Calculated properties

Within r2SCAN, CuRh2B [Cmcm] is found to have an average interband ε₂ between 800 and 2500 nm of 35.

InLiKBr3 [P21/m] was studied in HSE06, where its calculated Eg^dir equals 3.86 eV and its calculated band gap in the presence of spin-orbit coupling equals 3.74 eV.

Within r2SCAN, Sr2TiPd3As4 [P-4m2] is found to have an atomic volume of 20 Å³ per atom.

cobalt disulphide [Pnnm] was studied in r2SCAN, where its ρ × λ (worst axis) equals 25.1 ×10⁻¹⁶ Ω m² and its spin polarisation of the current equals 100 %.

Within r²SCAN+rVV10, CsKSnSe2S [C2/m] is found to have a formation energy per atom of -1.1 eV per atom.

V4O7 [P-1] was studied in r²SCAN+U, where its average V Bader charge equals 2.09 e and its average O Bader charge equals -1.19 e.

Within r2SCAN, Pt6PdMn5 [Immm] is found to have a nearest-neighbour Mn–Pt distance of 2.68 Å and a nearest-neighbour Mn–Pd distance of 2.75 Å.

Within HSE06, rhombohedral chromic sulfide is found to have a calculated Eg^dir of 1.40 eV. In experiments on it, the band gap is 0.98 eV (powder, UV-Vis absorption).